formula  symmetry  functional  calculated bandgap [eV]  measured
rhombohedral RbIO3  R3m, #160  DFT-HSE06  4.26  band gap 4.0 eV (powder)
La2Cd3O2Br8  P-3m1  DFT-HSE06  4.19  -
rhombohedral MgZr(BO3)2  R-3, #148  DFT-HSE06  6.13  -
trigonal Cu6I5Br  P3m1, #156  DFT-HSE06  2.56  -
hexagonal Na3LaO2(O2)  P6_3/mmc, #194  DFT-HSE06  4.38  -
monoclinic Lu2Hf2O7  C2/m, #12  DFT-HSE06  5.06  -
hexagonal BaMo3Se3  P6_3/m, #176  DFT-r2SCAN  0.00  -
orthorhombic RbAu  Cmcm, #63  DFT-HSE06  0.27  -